First-principles data

InB3As4 (P-4m2) was studied in DFT (PBEsol), where its ΔHf equals 0.14 eV atom⁻¹.
Nb2Ti2ZrHfN6 (Amm2) was studied in SevenNet-l3i5 (machine-learned potential), where its G_Hill equals 109.4 GPa, its polycrystalline Young's modulus (Hill) equals 289.1 GPa, its maximum zone-centre vibrational frequency of the computational cell equals 547.3 cm⁻¹, its Poisson's ratio (Voigt–Reuss–Hill average) equals 0.322, its polycrystalline longitudinal sound velocity equals 7.201 km/s and its polycrystalline transverse sound velocity equals 3.693 km/s.
GaCuNiRu (F-43m) was studied in rVV10 (remark: without LO-TO splitting), where its maximum zone-center phonon frequency (no LO-TO splitting) equals 229 cm⁻¹.
Co6FeMnB4 (Amm2) was studied in DFT (PBEsol), where its near-Fermi-level density of states (DOS, window half-width ≈ 0.4 eV) equals 0.924 states/eV per atom, its spin polarization around the Fermi energy equals -33.03 %, its G_Hill equals 120.6 GPa, its polycrystalline Young's modulus (Hill) equals 314.2 GPa, its maximum zone-centre vibrational frequency of the computational cell equals 571.2 cm⁻¹ and its largest local spin magnetic moment μ_spin equals 2.138 μ_B.
Within PET-MAD-S 1.6+D3(BJ) (machine-learned potential), tin nitride (Pnma) (lattice parameters set to Zr3N4 values) (remark: without LO-TO splitting) is found to have a maximum zone-center phonon frequency (no LO-TO splitting) of 751 cm⁻¹.
Within DFT-LDA, Cd2CuAs2O8 (P-1) (remark: doubtful: it includes the strain energy of another functional's geometry) is found to have a ΔHf of -1.21 eV atom⁻¹.
Al4NP2As (Amm2) was studied in PBE0, where its calculated minimum direct energy gap equals 0.649 eV.
Within DFT (PBEsol), Pt3Ni2 (C2/m) (on the lattice of Rh3Ni2) is found to have a magnetic moment per atom of 0.26 μB/atom.
Within PET-OMat-S (machine-learned potential), RuGeSi (P-62m) (remark: doubtful: the cell is unstable against strain in DFT) is found to have a G_Hill of 11.14 GPa, a polycrystalline Young's modulus (Hill) of 32.58 GPa, a single-crystal elastic constant C11 of 171.7 GPa, a single-crystal elastic constant C12 of 166.8 GPa, a single-crystal elastic constant C13 of 114.3 GPa and a single-crystal elastic constant C33 of 164.3 GPa.
Cu5Ag (P4/mmm) (at 10 gigapascals) was studied in HSE06 hybrid DFT, where its lowest Γ-point phonon frequency excluding acoustic modes (imaginary reported as negative) equals 83.88 cm⁻¹.
GaAl2MoSc2 (C2/m) was studied in r2SCAN meta-GGA, where its density ρ equals 4.811 g/cm³, its average distance from each atom to its closest neighbor equals 2.794 angstrom, its cell length a equals 9.205 angstrom, its unit cell dimension b equals 5.336 angstrom, its unit-cell parameter c equals 5.333 angstrom and its β angle of the conventional unit cell equals 125.3 °.
Al3PSb2 (P3m1) (uniaxial strain ε = -0.8% along [0001]) was studied in DFT-LDA, where its calculated band-gap energy equals 0.19 eV.
Within DFT (PBEsol), CsK2AsO4 (I-42m) (at 2.5 GPa) (remark: without LO-TO splitting) is found to have a maximum zone-center phonon frequency (no LO-TO splitting) of 780 cm⁻¹.
PtNa2S2 (Immm) was studied in HSE12s+SOC, where its calculated minimum direct energy gap equals 2.751 eV and its directional harmonic mean hole mass ⟨1/mh*⟩⁻¹ equals 1.060 m_e.
Cu4CoCdO6 (Pmm2) was studied in r2SCAN meta-GGA (remark: not the ground state; doubtful), where its atomic volume equals 10.9 Å^3/atom.
Ir4LuLaB4N2 (Cmmm) was studied in r2SCAN+rVV10, where its near-Fermi-level density of states (DOS, window half-width ≈ 0.4 eV) equals 0.171 states/eV per atom.
Within DFT (PBEsol), Ba2PtO4 (Pbam) (remark: doubtful) is found to have a static relative permittivity of 14.7.
CrPbF6 (R-3) was studied in MGGAC, where its magnetic moment per atom equals 0.25 μB/atom.
Within HSE06 hybrid DFT, SnCd3Se4 (I-42m) (ε = +2% along [100], all other strain components zero) is found to have an average distance from each atom to its closest neighbor of 2.716 angstrom, a minimum first-shell distance around Sn of 2.911 angstrom and a maximum first-shell bond length around tin of 2.911 angstrom.
Mo2WSe2Te4 (P3m1) was studied in HSE06 hybrid DFT, where its calculated band-gap energy equals 0.87 eV.
Within r2SCAN+D3(BJ), SnTiZrS6 (Cm) is found to have an atomic volume of 21.9 Å^3/atom.
Within MACE-MPA-0+D3(BJ) (machine-learned potential), ZrHf2S4Se2 (P3m1) is found to have a G_Hill of 24.16 GPa, a polycrystalline Young's modulus (Hill) of 60.28 GPa, a single-crystal elastic constant C11 of 137.7 GPa, a single-crystal elastic constant C12 of 25.63 GPa, a single-crystal elastic constant C13 of 9.74 GPa and a single-crystal elastic constant C33 of 45.99 GPa.
As measured, FeB4 (Pnnm) has a volume of 7.28 Å³/atom (diffraction). iron tetraboride (Immm) was studied in DFT (PBEsol), where its atomic volume equals 7.1 Å^3/atom.
Ti2VIr2CuGa2 (P-4m2) was studied in PBEsol+DMFT, where its largest persistent d-electron local moment in the paramagnet equals 1.840 μ_B and its largest instantaneous d-electron local moment equals 2.491 μ_B.